Calculations on a (100) film of TaW (approximately 10 Å thick, with Mo on the outermost Ta sites) with RPBE yield a calculated band gap of 0.00 eV.

With LAK, we obtain for Ti₃SnO₈ (R3̄) a calculated band gap of 2.25 eV.

Calculations on Sb replacing Te in CsAuTe (Pmma) (-2.4% biaxial strain in the (001) plane, 1/8 doping) with r2SCAN yield a net spin moment of the cell of 1 μB and a largest spin moment on one atom of 0.288 μB.

Calculations on Ni7PtGeSi3 (Pm) with PBE yield a formation energy of -0.49 eV/atom.

Calculations on TaMoCN (R3m) with PBE yield a density of states within about 0.4 eV of the Fermi level of 0.364 states/eV per atom.

Calculations on the (10-10) surface of Pb6S5Se (P-3m1) (10.9 Å film) with PBEsol yield a surface energy of 0.46 J/m2.

Calculations on the (11-20) surface of PbCdSeTe (R3m) (6.5 Å film) with HSE06 yield an electron affinity of 3.13 eV.

Calculations on CdMg3Zn2O6 (P1) with PBEsol yield a density of 4.562 g/cm³, a mean distance to the nearest neighbour of 1.985 Å, a lattice constant a of 5.746 Å, a lattice constant b of 5.751 Å, a lattice constant c of 6.191 Å and a mean distance from Zn to its 4 nearest neighbours of 1.999 Å.

Calculations on In₂Ga₃As₅ (C2) with LDA yield a formation energy of -0.28 eV/atom.

With PBEsol, we obtain for Zr2Ga (I4/mcm) a volume of 19.7 Å³/atom. As measured, it has a volume of 20.39 Å³/atom (diffraction).

With HSE06@PBE, we obtain for CsCl-type CsBr (Pm3̄m) a calculated band gap of 5.74 eV. Experimentally, it has a band gap of 7.3 eV.

Calculations on the (11-20) surface of wurtzite InN (P63mc) (7.2 Å film) with r2SCAN0 yield an electron affinity of 4.29 eV. Measurements on InN (P63mc) find an electron affinity of 5.8 eV (approximate value).

With r2SCAN+rVV10, we obtain for the neutral Cu vacancy (site 3 of 5) in Cu₇Zn (P2/m) (Zn-rich limit, 32-atom supercell) (remark: doubtful: it includes the strain energy of another functional's geometry) a formation energy of 1.30 eV.

With LDA, we obtain for the (101̄0) surface plane of PtCuSn₂ (P3̄m1) (14.1 Å thick) a surface energy of 1.12 J/m2.

Calculations on the (1 0 0) surface plane of GaAlN₂ (Pmn2₁) (7.9 Å thick) with PET-MAD-S 1.6 (machine-learned potential) yield a surface energy of 2.21 J/m2.

With r2SCAN+rVV10, we obtain for a sheet of BP (P63/mmc) (2 layers) an ionization energy of 5.35 eV.